DFT results

According to OFR2, SrCaZnAs2 (Cmc21) (remark: doubtful) has an effective mass of electrons of 0.14 m_0.
At the hybrid DFT (HSE06) level, Cu<sub>2</sub>InSb<sub>2</sub> (copper indium antimonide) (P-3m1) shows a ΔE<sub>f</sub> of 0.04 eV/atom.
According to DFT (r2SCAN), Ta4GaInC2 (P-6m2) has a volume of 14.8 Å³/atom.
At the hybrid DFT (HSE06) level, fergusonite LaNbO4 (C2/c) (-1.2% biaxial strain in the (001) plane) shows a calculated E<sub>gap</sub> of 5.26 eV. As measured, unstrained LaNbO4 (monoclinic fergusonite, C2/c) has a band gap of 4.35 eV (powder, UV-vis diffuse reflectance).
According to EAM (force field), TiPd<sub>3</sub> intermetallic (I4/mmm) has a volume of 15.7 Å³/atom. In the lab, TiPd3 (Pm-3m) shows a volume of 13.94 Å³/atom (diffraction).
According to DFT (r2SCAN), LuNbO<sub>4</sub> (lutetium niobium oxide) (C2/m) (remark: without LO-TO splitting) has an ω<sub>max</sub>(Γ) of 859 1/cm.
According to DFT (PBEsol), SrSnSe<sub>2</sub> (strontium tin selenide) (R-3m) has a volume of 28.6 Å³/atom.
At the hybrid DFT (HSE06) level, ZrAuAl intermetallic (P6<sub>3</sub>/mmc) (+1.5% uniaxial strain along [11-20]) shows a calculated E<sub>gap</sub> of 0.00 eV.
According to rev-vdW-DF2, zircon-type LuVO<sub>4</sub> (at 6 GPa) has a volume of 12.4 Å³/atom. As measured, LuVO4 (I41/amd) at ambient pressure has a volume of 12.80 Å³/atom (298 K, diffraction).
According to hybrid DFT (HSE06), Mn<sub>3</sub>Co<sub>4</sub>Zn intermetallic (R-3m) (remark: doubtful) has a ΔE<sub>f</sub> of -0.08 eV/atom.
At the DFT (PBEsol) level, Zn<sub>7</sub>Se<sub>2</sub>Te<sub>5</sub> (R3m) shows a ΔE<sub>f</sub> of -0.46 eV/atom.
At the r²SCAN+D3(BJ)-ATM level, Cs<sub>2</sub>NaLi<sub>3</sub>F<sub>6</sub> (cesium sodium lithium fluoride) (C2) shows a ΔE<sub>f</sub> of -3.01 eV/atom.
According to DFT (r2SCAN), ZrTiAg intermetallic (I4mm) (+1% uniaxial strain along [100]) has a c lattice constant of 11.70 Å, a crystallographic density D<sub>x</sub> of 7.115 g cm⁻³, an average nearest-neighbor distance of 2.869 Å, a shortest Ti nearest-neighbour distance of 2.824 Å, a maximum first-shell bond length around titanium of 3.155 Å and an avg. transverse strain ε<sub>T</sub> of -0.336 %.
At the DFT (PBEsol) level, YCu3P (I4mm) shows a D(E) averaged from about 0.2 eV below to about 0.2 eV above E<sub>F</sub> of 0.385 states/eV per atom, a G<sub>VRH</sub> of 50.17 GPa, a polycrystalline Young's modulus (Hill) of 133.3 GPa, a C11 of 200.5 GPa, a C12 of 72.22 GPa and a C13 of 113.4 GPa.
According to DFT (r2SCAN), ScZrRuPt intermetallic (F-43m) (-1% biaxial strain in the (001) plane) has a D(E) averaged from about 0.2 eV below to about 0.2 eV above E<sub>F</sub> of 0.670 states/eV per atom, an average v<sub>F</sub> of 4.624 10⁵ m/s, an E<sub>strain</sub> of -1.674 meV per atom and a mean in-plane normal stress in the tension-positive convention of 0.843 GPa.
At the AM05 level, BaSrLuAsO<sub>6</sub> (F-43m) shows a ΔE<sub>f</sub> of -2.64 eV/atom.
According to DFT-LDA, Tl<sub>2</sub>CaGeS<sub>4</sub> (I-42m) has an effective mass of electrons of 0.52 m_0.
According to SevenNet-0 (machine-learned potential), Mg<sub>2</sub>HfTaN<sub>4</sub> (magnesium hafnium tantalum nitride) (P2/m) (remark: without LO-TO splitting) has an ω<sub>max</sub>(Γ) of 538 1/cm.
According to TASK, RhCu2In (P4/mmm) has a calculated E<sub>gap</sub> of 0.00 eV.
According to DFT (r2SCAN), WTi<sub>5</sub>C<sub>3</sub>N<sub>3</sub> (P4mm) has a crystallographic density D<sub>x</sub> of 7.039 g cm⁻³, an average nearest-neighbor distance of 2.121 Å, an a of 3.025 Å, a c lattice constant of 12.92 Å and a ⟨d⟩ from the W site to its 6 NNs of 2.153 Å.
At the DFT (r2SCAN) level, Cu2GaAlO4 (P-3m1) shows a lowest zone-centre optic mode frequency (negative when imaginary) of 51.17 1/cm, a Tr(κ<sub>L</sub>)/3 at 300 K of 39.88 W/m-K, a 300 K lattice thermal conductivity (LTC) transverse to the c axis of 33.53 W/m-K, a c-axis lattice thermal conductivity at 300 K of 52.59 W/m-K and a directionally averaged lattice thermal conductivity at 300 K without isotope scattering of 40.53 W/m-K.
At the DFT (r2SCAN) level, ordered CaS<sub>0.5</sub>Se<sub>0.5</sub> (P4/mmm) shows a n<sub>avg</sub> (long-wavelength limit, mean over directions) of 2.198 and a Δn (n<sub>e</sub> − n<sub>o</sub>) of -0.003.
At the DFT (PBEsol) level, CGe2Si7 (R3m) shows a bulk modulus B<sub>0</sub> of 95 GPa.
According to hybrid DFT (HSE06), TiAl intermetallic (Fd-3m) (remark: doubtful) has a lowest zone-centre optic mode frequency (negative when imaginary) of 182.9 1/cm.